DFT results

| formula | symmetry | system | experiment | functional | remark | result |
|---|---|---|---|---|---|---|
| RuTa8 | I4/mmm, no. 139 | - | - | DFT-PBEsol | - | atomic volume 17.1 Å^3/atom |
| Mg3Y3AuCu2 | P-62m | (10-10) surface, 19.2 Å film | - | DFT-PBEsol | - | surface energy σ 1.28 J m-2 |
| Cu2Ca3O5 | Immm, no. 71 | neutral vacancy on the Cu sublattice (VCu), 50 atoms/cell | - | r²SCAN+rVV10 | - | near-Fermi-level density of states (DOS, window half-width ≈ 0.4 eV) 0.167 states/eV per atom |
| tetragonal potassium metaniobate | - | Co atom occupying a Nb lattice site (CoNb), 16.7% Co doping | - | revM06 | doubtful | theoretical largest energy gap near the Fermi level 3.067 eV; theoretical energy gap between occupied and unoccupied states 3.067 eV |
| distrontium stannate | Cmce, no. 64 | Sc atom occupying a Sn lattice site (ScSn), 16.7% Sc doping | undoped Sr2SnO4 (Cmce): optical gap = 4.6 eV (roughly, at an unstated temperature, by optical absorption) | DFT-PBEsol | - | theoretical largest energy gap near the Fermi level 3.129 eV; theoretical energy gap between occupied and unoccupied states 0.000 eV |
| (010)-oriented Ag2RaSiSe4 surface | I222, no. 23 | thickness t = 10.9 Å | - | DFT-PBEsol | - | IP 4.81 eV |
| WMo3Se3Te5 | P1 | Sb substituting for Te (site 2 of 5), 1 in 10 | - | rVV10 | doubtful: it relaxed to a cell whose proportions differ from the given one's by over 8% | substitution energy E_sub 0.98 eV |
| Co2CuAs2O8 | P-1, no. 2 | - | - | HSEsol | doubtful | theoretical largest energy gap near the Fermi level 2.605 eV |
| Bi2Sr5O2 | P4/mmm, no. 123 | - | - | DFT-r2SCAN | - | unit-cell parameter a 5.094 Å; unit-cell edge length c 10.08 Å; mass density 5.640 g cm⁻³; average nearest-neighbor distance 2.729 Å; average distance from Sr to its 2 nearest neighbors 2.546 Å |
| Ga3Al3P2As4 | Pm | Cd substituting for Ga (site 1 of 3), 8.33% Cd | - | DFT-HSE06 | - | theoretical largest energy gap near the Fermi level 1.746 eV; theoretical energy gap between occupied and unoccupied states 0.000 eV |
| (11-20)-oriented IrLaSbO6 surface | P312, no. 149 | thickness t = 7.9 Å | - | HSEsol | doubtful: this k-mesh is coarse for a metal | E_vac − E_F 5.64 eV |
| (11-20)-oriented HgSbAs surface | P3m1, no. 156 | thickness t = 9.9 Å | - | DFT-PBEsol | - | IP 4.22 eV |
| OsOCl2 | Immm, no. 71 | - | - | DFT (LDA) | - | atomic volume 16.7 Å^3/atom |
| Ta3TiC3Si | Cm | neutral Ti-on-Ta antisite (site 3 of 3), 24-atom cell, from the pure elements | - | DFT-HSE06 | doubtful: it includes the strain energy of another functional's geometry | E_f -0.48 eV |
| L12 TaIr3 | Pm-3m | Pd substituting for Ir, 1 in 24 | - | DFT-r2SCAN | - | substitution energy E_sub 0.67 eV |
| AlPt8 | I4/mmm, no. 139 | - | - | DFT-r2SCAN | - | atomic volume 15.0 Å^3/atom |
| Ag3Ca4Ge | R-3m, no. 166 | neutral vacancy on the Ag sublattice (VAg) (next to 6 Ag and 8 Ca), 32 atoms/cell | - | DFT-r2SCAN | - | near-Fermi-level density of states (DOS, window half-width ≈ 0.4 eV) 0.405 states/eV per atom |
| Pt2Rh3RuIr | Cm, no. 8 | - | - | HSE12s | - | theoretical E_gap 0.00 eV |
| Co6GaAl5 | Cmmm | (010) surface, 18.0 Å film | - | DFT-r2SCAN | - | average nearest-neighbor distance 2.420 Å; separation of the film's two opposite outermost atomic planes 16.27 Å; shortest interatomic distance 2.366 Å |
| BaSr2TeS2 | Cc | - | - | MACE-MPA-0 (machine-learned potential) | - | speed of sound (shear waves, polycrystal) 2.377 km/s; θ_D from the mean sound velocity 243.8 K |
| Pt3CoSc2Si4 | P-4m2, no. 115 | Ga atom occupying a Si lattice site (GaSi) (site 3 of 3), substitution level 1/16 | - | optPBE-vdW | doubtful: it includes the strain energy of another functional's geometry | substitution energy E_sub 0.70 eV |
| (110)-oriented IrRuO4 surface | I41md, no. 109 | thickness t = 6.7 Å | - | DFT-HSE06 | doubtful: it includes the strain energy of another functional's geometry | surface energy σ 2.18 J m-2 |
| (11-20)-oriented Ni3Co4Fe surface | R3m, no. 160 | thickness t = 3.7 Å | - | GAM | - | theoretical E_gap 0.00 eV |
| Cr3Mn3O8 | C2/m | neutral Mn vacancy (4-fold site), 28-atom cell, from the pure elements | - | TM | not the ground state; doubtful: it includes the strain energy of another functional's geometry | E_f 1.51 eV |